Calculations on rhombohedral GaInPAs [R3m] ((0001) in-plane biaxial strain of -1%) with r2SCAN+D3(BJ) yield an energy relative to the unstrained cell of 2.493 meV/atom and a mean in-plane stress, positive in tension of -1.557 GPa.

With LAK, we obtain for 4H-zinc monoselenide (remark: doubtful: it includes the strain energy of another functional's geometry) a formation energy of -0.89 eV/atom. In the lab, ZnSe (F-43m) shows a formation enthalpy of -163 kJ/mol.

With rVV10, we obtain for PbCdSe2 [P4/mmm] a volume of 27.6 Å³/atom.

Calculations on cubic AlPtNb₆ [Pm3̄] with PET-OMat-S (machine-learned potential) yield a volume of 17.7 Å³/atom.

Calculations on cubic sodium monoxide [Fm3̄m] with GGA-PBE yield a volume of 14.7 Å³/atom. In the lab, it shows a volume of 14.25 Å³/atom (diffraction).

With PBE0@PBE, we obtain for high-temperature clinoenstatite (magnesium metasilicate) a calculated band gap of 7.12 eV. As measured, MgSiO3 (enstatite, Pbca) has a band gap of 8.8 eV (300 K, normal-incidence specular reflectance).

Calculations on trigonal GaIn₅P₆ [P3m1] with PET-OMat-S (machine-learned potential) yield a bulk modulus of 60 GPa.

Calculations on LaYTi2O6 [P4/mmm] with PET-OMat-S (machine-learned potential) yield a lowest optical phonon at the zone centre (negative if imaginary) of -200.6 cm⁻¹.

With GGA-PBEsol, we obtain for trigonal Nb₂CN [P3̄m1] ((0001) in-plane biaxial strain of +2%) a lowest optical phonon at the zone centre (negative if imaginary) of 164.7 cm⁻¹.

With GGA-PBEsol, we obtain for monoclinic Zn₂MgO₃ [Cm] ((100) in-plane biaxial strain of -1.2%) a longest distance from Zn to its first shell of neighbours of 1.982 Å and a strain normal to the (100) plane of 1.405 %.

With GGA-PBE, we obtain for monoclinic Zn₃STe₂ [Cm] ((010) in-plane biaxial strain of +1.5%) a longest distance from Te to its first shell of neighbours of 2.725 Å and a strain normal to the (010) plane of -0.963 %.

Calculations on hexagonal ReMoS₄ [P6̄m2] (constrained to the MoReSe₄ lattice) with r2SCAN+rVV10 yield a density of states within about 0.2 eV of the Fermi level of 0.434 states/eV per atom.

Calculations on monoclinic HFeO₂ [C2/c] with GGA-PBEsol yield a largest spin moment on one atom of 3.601 μB. Measurements on HFeO2 (goethite, Pnma) find an ordered moment of 3.8 μB (for Fe).

Calculations on rock-salt gallium mononitride [Fm3̄m] with GFN1-xTB (tight binding) yield an energy relative to the wurtzite structure of 382.4 meV/atom.

Calculations on zinc-blende copper monochloride [F4̄3m] (zinc-blende starting geometry) with LDA yield a calculated smallest direct gap of 0.525 eV. Measurements on it find a band gap of 3.4 eV.

Calculations on TaNbSi4 [P2] (+1.12% shear strain between [001] and [100]) with r²SCAN yield a mean distance to the nearest neighbour of 2.567 Å, a shortest distance from Si to its first shell of neighbours of 2.543 Å and a longest distance from Si to its first shell of neighbours of 3.361 Å.

With r²SCAN, we obtain for an ultrathin sheet of ordered MoS₁.₅Se₀.₅ (remark: doubtful) an electron affinity of 4.09 eV.

With GGA-PBE, we obtain for monoclinic Sn₂Ni₃Ag₂ [C2/m] (+0.75% uniaxial deformation along [010]) a density of states within about 0.2 eV of the Fermi level of 0.640 states/eV per atom, an energy relative to the unstrained cell of 0.232 meV/atom and a uniaxial stress, positive in tension of 0.510 GPa.

With LDA, we obtain for rhombohedral ZnCdPBr [R3m] (constrained to the MnZnPBr lattice) a density of states within about 0.2 eV of the Fermi level of 0.174 states/eV per atom and a mean Fermi velocity of 7.201 10⁵ m/s.

With PET-OMat-S (machine-learned potential), we obtain for rhombohedral ordered Sn₀.₂₅Ge₀.₇₅Te [R3̄m] (remark: without LO-TO splitting) a highest zone-center phonon of 158 cm-1.

With PBE+D3(BJ), we obtain for AlOCl [Pmmn] (-2% uniaxial strain along [100]) a lowest optical phonon at the zone centre (negative if imaginary) of 122.2 cm⁻¹.

Calculations on L12 NiAu3 [Pm-3m] with AM05 yield a longitudinal speed of sound in a polycrystal of 3.590 km/s, a transverse speed of sound in a polycrystal of 1.372 km/s and an elastic Debye temperature of 186.6 K.

Calculations on monoclinic ordered Ge₀.₈Sn₀.₂ [C2/m] with GGA-PBE yield a volume of 26.2 Å³/atom.

With MACE-MPA-0+D3(BJ) (machine-learned potential), we obtain for α-potassium acid fluoride [I4/mcm] (-1.5% uniaxial deformation along [110]) an energy relative to the unstrained cell of 0.595 meV/atom and a uniaxial stress, positive in tension of -0.917 GPa.

With GGA-PBE, we obtain for rhombohedral Al₂B₃N₅ [R3m] (-1.5% uniaxial deformation along [0001]) a hole mass (harmonic mean over directions) of 1.092 m_e.

With r²SCAN, we obtain for NaCl-type indium(II) telluride a volume of 30.2 Å³/atom. When it is measured, the volume is 29.22 Å³/atom (diffraction).

Calculations on wurtzite indium monophosphide [P6₃mc] with GGA-PBEsol (remark: doubtful) yield a mean electronic relative permittivity of 10.93. Experiment gives InP (F-43m) an electronic permittivity of 9.6 (table mostly at 300 K).

With GFN1-xTB (tight binding), we obtain for trigonal MoNbS₃Se [P3m1] (remark: doubtful: it relaxed to a cell whose proportions differ from the given one's by over 8%) a density of states within about 0.4 eV of the Fermi level of 0.505 states/eV per atom.

With GGA-PBE, we obtain for IrCoNi2Si4 [Pm] (-1.2% biaxial strain in the (001) plane) a density of states within about 0.2 eV of the Fermi level of 0.349 states/eV per atom.

With PET-OMAD-S (machine-learned potential), we obtain for trigonal W₂SSeTe₂ [P3m1] (remark: doubtful: it includes the strain energy of another functional's geometry) a formation energy of -0.34 eV/atom.

With MACE-MPA-0 (machine-learned potential), we obtain for rhombohedral PbSi₆C₄Ge₃ [R3m] (remark: doubtful: it relaxed to a cell whose proportions differ from the given one's by over 8%) a lowest optical phonon at the zone centre (negative if imaginary) of 15.61 cm⁻¹.

With SevenNet-0+D3(BJ) (machine-learned potential), we obtain for an ultrathin sheet of plumbous oxide (+2% uniaxial strain along the shortest lattice vector) (remark: without LO-TO splitting) a highest zone-center phonon of 458 cm-1.